Calculated properties

In experiments on In2HgTe4 (I-4), the band gap is 0.86 eV. LAK predicts that defect chalcopyrite In₂HgTe₄ has a computed band gap of 0.92 eV.
PBE+D3 gives EuGe2-type SrGe₂ a computed band gap of 0.00 eV.